{"formula": "Al2PN", "sg": "Amm2", "xc": "r2SCAN+rVV10", "theoretical lowest direct band-gap energy E_dir [eV]": 0.652}
{"formula": "BaCrSe3", "sg": "Pm-3m", "xc": "r2SCAN", "remark": "not the ground state", "volume [A^3/atom]": 25.2}
{"formula": "CsRb2Au3Sb2", "sg": "R-3m", "xc": "r2SCAN+D3(BJ)", "absorption edge at α = 10 μm⁻¹ [eV]": 1.967, "optical reflectivity at a wavelength of 589 nm [%]": 40.13, "optical constant n at 589 nm": 4.244, "imaginary refractive index (589 nm)": 0.926, "optical constant n at 193 nm": 1.247, "imaginary refractive index (193 nm)": 1.270}
{"formula": "Nb2MoO6", "sg": "P-31m", "xc": "r2SCAN", "volume [A^3/atom]": 11.3}
{"formula": "Sb2InSn", "sg": "P4/mmm", "case": "-3% biaxial strain in the (001) plane", "xc": "LDA", "theoretical bandgap [eV]": 0.00}
{"formula": "Al2B4As3PSb2", "sg": "Cm", "case": "-3% uniaxial strain along [010]", "xc": "PET-OMat-S (machine-learned potential)", "volume [A^3/atom]": 17.9}
{"formula": "tellurium tetraiodide (TeI4)", "sg": "I41/amd", "case": "+2.25% uniaxial strain along [001]", "xc": "r2SCAN+D3(BJ)", "mean ε_trans [%]": -0.529}
{"formula": "ordered CsAlSe1.5S0.5", "sg": "Pm", "xc": "mBEEF", "theoretical bandgap [eV]": 3.65}
{"formula": "NbWSe5", "sg": "P21/m", "case": "+2.4% biaxial strain in the (100) plane", "xc": "HSE06", "theoretical bandgap [eV]": 0.00}
{"formula": "TaMoAuAl5", "sg": "Pmm2", "xc": "r2SCAN-L", "theoretical bandgap [eV]": 0.00}
{"formula": "C7H7ClO4", "sg": "P-1", "case": "+4.5% biaxial strain in the (010) plane", "xc": "optB88-vdW", "theoretical bandgap [eV]": 2.86}
{"formula": "ZrWGe", "sg": "P4/nmm", "xc": "MACE-MPA-0 (machine-learned potential)", "volume [A^3/atom]": 17.8}
{"formula": "Ni5GaP", "sg": "P4/mmm", "case": "-1% biaxial strain in the (100) plane", "xc": "PET-OMAD-S (machine-learned potential)", "strain energy [meV atom⁻¹]": 1.995, "mean in-plane stress σ_∥ (positive = tensile) [GPa]": -2.921}
{"formula": "LaZrNO2", "sg": "Pmma", "experiment": "LaZrNO2 (Pnma): band gap = 2.8 eV", "xc": "PBEsol", "theoretical bandgap [eV]": 1.31}
{"formula": "KLiZn3O4", "sg": "Cm", "case": "+1% biaxial strain in the (001) plane", "xc": "r2SCAN", "theoretical lowest direct band-gap energy E_dir [eV]": 2.168}
{"formula": "K2NiF4-type La2NiO4", "case": "+1.8% shear strain between [100] and [001]", "xc": "MACE-MPA-0 (machine-learned potential)", "remark": "not the ground state", "strain energy [meV atom⁻¹]": 1.003, "shear stress τ [GPa]": 1.315}
{"formula": "SnSe", "sg": "Pm-3m", "case": "on the lattice of PbSe", "experiment": "unstrained SnSe (orthorhombic distorted rocksalt): band gap = 0.9 eV", "xc": "WC", "theoretical bandgap [eV]": 0.00}
{"formula": "Cs3AsO2S2", "sg": "Imm2", "xc": "PET-MAD-S 1.6 (machine-learned potential)", "softest optical mode frequency at q = 0 (negative if unstable) [cm^-1]": -43.49}
{"formula": "C3H8ClNO4", "sg": "P21/c", "case": "at 4 GPa", "xc": "PBE0", "theoretical bandgap [eV]": 9.26}
{"formula": "C12H11Cl3CoN6", "sg": "P-1", "xc": "rVV10", "remark": "without LO-TO splitting", "top zone-centre optical mode [cm^-1]": 3311}
{"formula": "CsNa2As", "sg": "Fm-3m", "xc": "OFR2", "theoretical lowest direct band-gap energy E_dir [eV]": 1.027}
{"formula": "Sc3Mn2IrSnGe2", "sg": "Amm2", "case": "+4.5% uniaxial strain along [010]", "xc": "PBEsol", "a-axis length [Å]": 4.012, "unit-cell edge length b [Å]": 11.91, "unit-cell edge length c [Å]": 6.535, "density [g/cm3]": 7.453, "⟨d_NN⟩ [Å]": 2.632, "shortest Ir nearest-neighbour distance [Å]": 2.590}
{"formula": "V5Si", "sg": "Cmmm", "case": "+1% biaxial strain in the (001) plane", "xc": "r2SCAN", "maximum first-shell Si–neighbour separation r_max [Å]": 3.090, "strain perpendicular to the (001) plane [%]": -1.111}
{"formula": "CuAgGa2S3Te", "sg": "Cm", "xc": "r2SCAN", "theoretical bandgap [eV]": 0.52}